- SnRu3CaGe in P-6m2, #187: DFT-PBEsol total magnetic moment per atom 0.16 μ_B/atom
- Rh3Fe2MnZr6 in Cmmm, #65: DFT-r2SCAN total magnetic moment per atom 0.13 μ_B/atom
- CeAu2Cd in Fm-3m: v2-sregTM total magnetic moment per atom 0.25 μ_B/atom
- CrTiSe2 in P-31m, #162: PBEsol+SOC (remark: doubtful) total magnetic moment per atom 0.56 μ_B/atom
- CoRh3 in Pm-3m, #221: HISS total magnetic moment per atom 1.54 μ_B/atom
- Ba2IrZnO6 in Fm-3m, -1% biaxial strain in the (001) plane: DFT-HSE06 (remark: not the ground state) total magnetic moment per atom 0.30 μ_B/atom
- Fe6Mo2CrSi3 in Immm, #71: DFT-HSE06 total magnetic moment per atom 0.49 μ_B/atom
- Ni2MoZrGe4 in P4mm, #99: DFT-HSE06 total magnetic moment per atom 0.17 μ_B/atom
- Ti2CoPb in F-43m, on the lattice of Ti2CoAl: DFT-r2SCAN total magnetic moment per atom 0.75 μ_B/atom
- Au2IrCr in P4/mmm, #123: DFT-PBEsol total magnetic moment per atom 0.80 μ_B/atom
- Mo2OF8 in C2/m, #12: vdW-DF-C09 total magnetic moment per atom 0.17 μ_B/atom
- L10 FeNi in P4/mmm, #123: DFT (LDA) total magnetic moment per atom 1.44 μ_B/atom [expt.: FeNi (alloy, Fm-3m): saturation moment per atom = 1.64 μB (magnetic induction)]
- NiMn2Cr in P4/mmm, #123, uniaxial [100] strain of +1.5%: PBEsol+SOC (remark: doubtful) total magnetic moment per atom 1.20 μ_B/atom
- L12 GaFe3, +3% shear deformation between [001] and [110]: r²SCAN+rVV10 total magnetic moment per atom 1.81 μ_B/atom
- CoCu5 in P4/mmm: DFT-PBEsol total magnetic moment per atom 0.28 μ_B/atom
- PdNi in R-3m, #166: DFT-HSE06 total magnetic moment per atom 0.73 μ_B/atom
- Pt8Co in I4/mmm, #139: DFT-HSE06 total magnetic moment per atom 0.57 μ_B/atom
- VO3 in P6_322, #182: PBEsol+SOC (remark: doubtful: the run may have ended in a false, metastable or unconverged electronic or spin state) total magnetic moment per atom 0.00 μ_B/atom
- Mn2Sr2OTe2F2 in I4/mmm, #139, uniaxial [110] strain of -1%: DFT-PBEsol total magnetic moment per atom 0.00 μ_B/atom
- PdNiMg2 in Fm-3m, #225, fixed Mg2NiCu cell: DFT (LDA) total magnetic moment per atom 0.00 μ_B/atom
- GaPV2O8 in C2/m, #12, fixed AlGaV2O8 cell: DFT-r2SCAN total magnetic moment per atom 0.17 μ_B/atom
- InMn in P6/mmm, #191, uniaxial [11-20] strain of +2%, laterally clamped: optB86b-vdW total magnetic moment per atom 1.60 μ_B/atom
- MnCa2O3 in Immm, #71: HSEsol total magnetic moment per atom 0.50 μ_B/atom
- Mn2P in P4/nmm, #129: DFT-PBEsol (remark: not the ground state) total magnetic moment per atom 1.26 μ_B/atom